Formula	Symmetry	Case	measured	Theory	Remark	Result
SnSSe	P63mc	phosphorus replacing selenium (P_Se), at a (0001) biaxial strain of +0.75% (ordered structure's axes), site fraction 1/8	-	PBE+D3(BJ)	-	unit-cell edge length a 3.779 Å; c 11.61 Å; mean dopant–neighbour distance over the 3 closest atoms 2.611 Å; per-atom volume change ΔV/V0 -1.986 %
AlMn2Ta	Fm-3m	-	-	MACE-MPA-0 (machine-learned potential)	-	cell volume per atom 13.5 Å3/atom
W	-	neutral carbon interstitial defect (C_i), 32-site supercell, all Δμ = 0 relative to the elemental phases	-	revTPSS	doubtful: it includes the strain energy of another functional's geometry	ΔEf 1.72 eV
Pb6S5Se	P-3m1	-	-	PET-OMat-S (machine-learned potential)	-	Hill shear modulus 25.74 GPa; VRH Young's modulus 65.51 GPa; single-crystal elastic constant C11 80.14 GPa; single-crystal elastic constant C12 25.36 GPa; single-crystal elastic constant C13 37.98 GPa; single-crystal elastic constant C33 68.88 GPa
NiCo5Fe6(010) surface	Cmmm	film thickness 17.8 Å	-	DFT-PBEsol	-	net spin moment 2.15 μB per atom
monoclinic ZrO2(010) surface	P21/c	film thickness 5.2 Å	bulk ZrO2 (P21/c): band gap = 5.5 eV	HSE06@PBE	-	calculated bandgap energy 3.69 eV
Ga8As7S	P-4m2	distant pair	-	DFT-r2SCAN	-	calculated largest energy gap near the Fermi level 0.612 eV; calculated highest occupied to lowest unoccupied eigenvalue gap 0.000 eV
ordered In0.5Al0.5N(010) surface	Cm	film thickness 6.6 Å	-	DFT-r2SCAN	-	E_vac − E_CBM 4.02 eV
Al4CuIr	R-3m	platinum replacing iridium (Pt_Ir), sublattice concentration 1/4	-	DFT-PBE	-	unit-cell edge length a 4.141 Å; c 20.32 Å; mean dopant–neighbour distance over the 8 closest atoms 2.570 Å; per-atom volume change ΔV/V0 0.294 %
Sc2Ge2S5	P-3m1	two-dimensional crystal, 1 monolayer	-	rev-vdW-DF2	-	E_vac − E_CBM 5.19 eV
ordered CdSe0.75Te0.25	Cm	-	-	DFT-PBEsol	-	calculated bandgap energy 0.42 eV
chalcopyrite ZnGeP2	I-42d	-	smallest direct gap = 2.37 eV (chalcopyrite, 300 K, A transition, pseudodirect material)	HSE03	-	calculated min. direct gap 1.940 eV
AlGaNP	P3m1	-	-	DFT-PBEsol	-	unit-cell edge length a 3.513 Å; c 11.61 Å
NiAl	P6/mmm	(10-11) surface, 4.8 Å film	-	MACE-MPA-0 (machine-learned potential)	-	γ_surf 1.99 J/m^2
SnSiO4	Cmmm	(010) surface, 6.5 Å film	-	DFT-PBE	-	ionization potential (IP) 7.53 eV
NiO2	I4/m	-	-	PET-MAD-S 1.6 (machine-learned potential)	-	cell volume per atom 10.3 Å3/atom
MoSeTe	P3m1	two-dimensional crystal, 2-layer-thick film	-	PW91	doubtful	ionization potential (IP) 5.40 eV
ordered Mg0.5Zn0.5GeO3	R3	-	-	rigid-ion Morse (force field)	-	Hill shear modulus 89.64 GPa; VRH Young's modulus 232.3 GPa; single-crystal elastic constant C11 383.3 GPa; single-crystal elastic constant C12 147.9 GPa; single-crystal elastic constant C13 88.76 GPa; single-crystal elastic constant C33 308.9 GPa
SnHfS3Se	P3m1	-	-	DFT (LDA)	-	calculated largest energy gap near the Fermi level 0.304 eV; calculated highest occupied to lowest unoccupied eigenvalue gap 0.304 eV
ordered Hf0.5Zr0.25Ti0.25O2	I-4	neutral oxygen vacancy (V_O) (4-fold site), 24-site supercell, all Δμ = 0 relative to the elemental phases	-	DFT-PBEsol	-	ΔEf 5.79 eV
AlGaScN3	P3m1	-	-	HSEsol	-	calculated min. direct gap 3.257 eV
NiFeMn(11-20) surface	P3m1	film thickness 3.7 Å	-	MEAM (force field)	-	γ_surf 1.94 J/m^2
Na5C3N6	Im-3m	P substituting for C, 1 in 6	-	WC	-	ΔE_sub 0.78 eV
SnS2	Fd-3m	-	-	DFT-PBE	-	cell volume per atom 24.3 Å3/atom
ordered In0.25Al0.75P	P3m1	-	-	PET-OMAD-S (machine-learned potential)	-	enthalpy of formation -0.46 eV/atom
ordered Mg0.6Zn0.4O(010) surface	Immm	film thickness 4.3 Å	-	DFT-PBE	-	γ_surf 0.75 J/m^2
CoIr	P63/mmc	-	-	DFT-PBE	not the ground state	cell volume per atom 12.9 Å3/atom
Bi2O2S(101) surface	I4/mmm	film thickness 3.6 Å	-	MACE-MPA-0 (machine-learned potential)	-	γ_surf 0.31 J/m^2
ZnTe	-	(10-10) film, about 7 Å thick	-	DFT-HSE06	-	E_vac − E_CBM 3.02 eV
Ta2Ag3NaSb2O12	R3	-	-	DFT-PBEsol	doubtful: it includes the strain energy of another functional's geometry	enthalpy of formation -1.72 eV/atom
TaHfSi	Fmmm	tin replacing tantalum (Sn_Ta), sublattice concentration 1/12	-	DFT-PBE	-	N(E) within ~0.4 eV of EF 0.525 states/eV per atom
Cs4Sn3PbCl12	Im-3m	-	-	PBE+D3(BJ)	doubtful: it includes the strain energy of another functional's geometry	enthalpy of formation -1.73 eV/atom